First-principles data

Calculations on Al4P3Sb (space group Cm) (+1.2% shear strain between [010] and [001]) with DFT-PBEsol yield a strain energy per atom of 0.440 meV/atom and a τ of 0.523 GPa. With DFT (LDA), we obtain for zinc-blende gallium(III) antimonide (space group F-43m) (+1% biaxial strain parallel to (001)) (remark: without LO-TO splitting) a highest Γ-point phonon frequency of 227 cm-1. When unstrained GaSb (zinc blende, F-43m) is measured, the highest zone-centre phonon is 225.6 cm⁻¹ (Raman scattering). Calculations on Au7Ag3Sn2Bi3 (space group P3m1) with DFT-PBE yield a formation energy of 0.0 eV/atom. With DFT-PBE, we obtain for cadmium(II) sulfide (space group P63mc) a lowest zone-center optical phonon frequency (negative if imaginary) of 26.15 cm-1. Calculations on CuInTe2 (space group C2/m) with optB88-vdW (remark: doubtful: it includes the strain energy of another functional's geometry) yield a formation energy of -0.1 eV/atom. In experiments on CuInTe2 (I-42d), the formation enthalpy is -107.1 kJ/mol. With GW (G₀W₀@PBE), we obtain for Ga2Al2P3As (space group Amm2) (shear strain of +3.6% between the [001] and [010] directions) a theoretical bandgap of 1.8 eV. With DFT (LDA), we obtain for TiNiGe2 (space group Pmn21) a theoretical bandgap of 0.0 eV. Calculations on zinc-blende InP (space group F-43m) (-2% uniaxial strain along [110]) with DFT (LDA) yield a theoretical lowest direct band-gap energy E_dir of 0.158 eV. Experiment gives unstrained InP (zinc blende, F-43m) a band gap of 1.34 eV (300 K). Calculations on La4Ti3O12 (space group R-3) with SevenNet-l3i5 (machine-learned potential) yield a formation energy of -3.4 eV/atom. With DFT-PBEsol, we obtain for a 2D sheet of InSbSeTe2 (lattice parameters set to BiSbSeTe2 values) (remark: doubtful) an EA of 4.9 eV. Calculations on half-Heusler MgCuSb (-1.5% biaxial strain parallel to (001)) with PET-MAD-S 1.6 (machine-learned potential) yield a strain energy per atom of 3.474 meV/atom and an average in-plane stress (tensile positive) of -1.932 GPa. With DFT-PBEsol, we obtain for SrSc2NbO6 (space group R32) (at 1.5 GPa) a unit-cell parameter a of 5.614 Å, a unit-cell edge length c of 13.58 Å, a mass per unit volume of 4.924 g/cm³, a mean NN distance of 1.999 Å, a minimum first-shell distance around Sc of 1.983 Å and a largest Sc–ligand distance in the first coordination shell of 2.209 Å. With DFT (LDA), we obtain for dicobalt boride (space group I4/mcm) a mass per unit volume of 8.765 g/cm³, a mean NN distance of 2.078 Å, a unit-cell parameter a of 4.870 Å and an average distance from the Co site to its 15 nearest neighbors of 2.406 Å. Measurements on it find a density of 8100 kg/m³, or 8.1 g/cm³ and a = 5.014, c = 4.215 Å. With PBE+D4, we obtain for Bi3Te2Se (space group P-3m1) a formation energy of -0.2 eV/atom. With PET-OMAD-S (machine-learned potential), we obtain for MgCdZn2S4 (space group P3m1) (remark: without LO-TO splitting) a highest Γ-point phonon frequency of 384 cm-1. With DFT-PBE, we obtain for ScAlGa6O12 (space group P1) (-0.75% biaxial strain in the (001) plane) a largest Ga–ligand distance in the first coordination shell of 2.246 Å and a strain perpendicular to the (001) plane of 0.590 %. With DFT-PBE, we obtain for Ag2ZnO2 (space group P21/c) (+2% biaxial strain in the (100) plane, other dimensions held) a strain energy per atom of 6.396 meV/atom and an average in-plane stress (tensile positive) of 3.491 GPa. Calculations on Zn7CdS8 (space group P3m1) with DFT-PBE yield a formation energy of -0.8 eV/atom. With PBEsol+D3, we obtain for Au2AsPO8 (space group C2) (+0.5% biaxial strain parallel to (001)) a theoretical bandgap of 1.6 eV. With MACE-MPA-0 (machine-learned potential), we obtain for W2MoN3 (space group P-6m2) (-1% uniaxial strain along [1-100]) a strain energy per atom of 1.685 meV/atom and a uniaxial tensile stress (negative in compression) of -5.532 GPa. Calculations on RuCoNiSi6 (space group I4mm) with PET-OMat-S (machine-learned potential) (remark: without LO-TO splitting) yield a highest Γ-point phonon frequency of 360 cm-1. Calculations on Hf3TiO8 (space group P2/m) (at a pressure of 3 GPa) with DFT-HSE06 yield a theoretical lowest direct band-gap energy E_dir of 3.919 eV. With DFT-PBE, we obtain for scheelite-type potassium tetraoxotechnetate(VII) (at a pressure of 12 GPa) a theoretical bandgap of 3.1 eV. Calculations on MgAl3B8 (space group Pmmm) (+3.6% biaxial (001) strain at constant perpendicular cell length) with DFT-PBE yield a density of states N(E) averaged over approximately E_F ± 0.4 eV of 0.126 states/eV per atom, a strain energy per atom of 30.27 meV/atom and an average in-plane stress (tensile positive) of 14.24 GPa.